Computed values

AgDyMgPd [F-43m] was studied in r2SCAN, where its volume equals 19.8 Å³/atom.
BaCuS₂ScTe [Cmcm] was studied in r2SCAN, where its volume equals 25.4 Å³/atom.
InPd₂Ti₂ [P4/mbm] was studied in r2SCAN, where its volume equals 16.9 Å³/atom.
AlH₁₂IrY₂ [I-42d] was studied in r2SCAN, where its volume equals 9.8 Å³/atom.
Within r2SCAN, B₄HgNbTi₂ [P-6m2] is found to have a volume of 11.4 Å³/atom.
GeOs₂Si₂ [Pbcn] was studied in r2SCAN, where its volume equals 14.5 Å³/atom.
In₂Sc₂SeTe₃ [R-3m] was studied in r2SCAN, where its volume equals 29.7 Å³/atom.
Within HSE06, H₄MgNa₂ [I4/mmm] is found to have a volume of 12.3 Å³/atom.
AgO₂Pr [R-3m] was studied in r2SCAN+rVV10, where its volume equals 18.8 Å³/atom.
CsMgP₇ [P2₁2₁2₁] was studied in r2SCAN+rVV10, where its volume equals 27.3 Å³/atom.
Within r2SCAN+rVV10, As₂S₂Te [Pnn2] is found to have a volume of 26.2 Å³/atom.
AlGaGe₂Si₄Te₂ [R3m] was studied in r2SCAN+rVV10, where its volume equals 24.5 Å³/atom.
Within r2SCAN, Mg₁₂N₃Sc₂ [P3m1] is found to have a volume of 18.7 Å³/atom.
Within r2SCAN+rVV10, F₃N [I-43d] is found to have a volume of 14.1 Å³/atom.
Within r2SCAN+rVV10, PdRb₄ [Pmmn] is found to have a volume of 66.4 Å³/atom.
Within r2SCAN, Ge₄Ir₃Pt [Pm] is found to have a volume of 15.8 Å³/atom.
1T-SnSe2 [P-3m1] was studied in HSE06+D3, where its volume equals 24.6 Å³/atom. In experiments on it, the volume is 25.74 Å³/atom (diffraction).
Within r2SCAN+rVV10, WAsS [R-3m] is found to have a volume of 18.5 Å³/atom.
CuLa₂SbSe₅ [Ima2] was studied in r2SCAN+rVV10, where its volume equals 24.1 Å³/atom.
Within r2SCAN, Mg₁₀N [C2/m] is found to have a volume of 20.4 Å³/atom.
antifluorite Ca₂Si was studied in r2SCAN, where its volume equals 30.6 Å³/atom.
B₂HfTaW [Amm2] was studied in r2SCAN, where its volume equals 12.8 Å³/atom.
MgZnSb4 [P21/c] was studied in r2SCAN+rVV10, where its volume equals 32.8 Å³/atom.
BiCaNaRb₂Se [P4/nmm] was studied in r2SCAN+rVV10, where its volume equals 36.4 Å³/atom.
Within r2SCANh, NO₃TaTi [P2₁] is found to have a volume of 10.1 Å³/atom.
S₃TeZn₄ [I-42m] was studied in r2SCAN+rVV10, where its volume equals 21.3 Å³/atom.
Sc3SiSe2 [Immm] was studied in r2SCAN, where its volume equals 20.5 Å³/atom.
NbO₅Ta [Cc] was studied in r2SCANh, where its volume equals 11.9 Å³/atom.
B₂MgN₂ [R-3m] was studied in r2SCAN, where its volume equals 7.2 Å³/atom.
Ba4Al4Si3As [P-6m2] was studied in r2SCAN+rVV10, where its volume equals 27.4 Å³/atom.
Cs₄FeO₆Ru [Amm2] was studied in r2SCAN+U, where its volume equals 23.2 Å³/atom.
B₂Ba₃O₁₂Ti₃ [P31m] was studied in r2SCAN, where its volume equals 12.9 Å³/atom. Experimentally, B2Ba3O12Ti3 (P-62m) has a volume of 13.03 Å³/atom (diffraction).